DFT results

Task: estimate the hybrid DFT (HSE06) result for Ba3CaN2O in P4/mmm (remark: without LO-TO splitting).
Answer: highest Γ-point phonon frequency 440 1/cm

Q: What does hybrid DFT (HSE06) give for ordered Cs0.5K0.5Br in R-3m, no. 166?
A: The calculated electronic band gap is 5.44 eV.

Task: estimate the DFT (PBEsol) result for InMgS4Sc in Imma, no. 74 (remark: doubtful).
Answer: mean electronic dielectric constant ε_∞ 7.350, isotropic average of the lattice thermal conductivity tensor at 300 K 7.697 W/(m K), isotropic average of the lattice thermal conductivity tensor at 300 K in the absence of isotopic disorder 7.720 W/(m K) and directionally averaged long-wavelength refractive index 2.711

Q: What does DFT (r2SCAN) give for Cd4Mo in Im-3m, no. 229 (on the lattice of MoIn4)?
A: The D(E) averaged from about 0.2 eV below to about 0.2 eV above E_F is 0.775 states/eV per atom, the spin polarisation near the Fermi level is -25.91 % and the maximum local spin moment is 1.998 Bohr magnetons.

Task: estimate the optB88-vdW result for IrRbS2 in R-3m, no. 166.
Answer: bulk modulus K 75 GPa

Task: estimate the MEAM (force field) result for face-centered cubic Pd (+1.5% biaxial strain in the (111) plane).
Answer: average volume per atom 14.9 Å³ per atom
Experiment gives unstrained Pd (Fm-3m) a volume of 14.71 Å³/atom (diffraction).

Task: estimate the DFT (PBEsol) result for BaSrZnTeO6 in Cm (remark: doubtful: two programs disagree under PBEsol).
Answer: hole effective mass (harmonic mean over directions) 1.434 m₀

Task: estimate the DFT (PBEsol) result for ClCsI6 in R-3m, no. 166.
Answer: aggregate shear-wave velocity V_S 0.961 km s⁻¹ and θ_D^el 90.72 K